Computed values

Ir/Si(110) / DFT (PBEsol) / work of separation W_sep: 6.70 J/m²
MoB2P4 (P63mc) / r2SCAN meta-GGA / mean atomic volume: 14 A^3/atom
Ge2TeSeS2 (P1, No. 1) / r2SCAN+rVV10 / mean atomic volume: 27 A^3/atom
RbAu(IO3)4 (C2) / HSE06 hybrid DFT / calculated band gap Eg: 3.7 eV; vs expt.: band gap 2.5 eV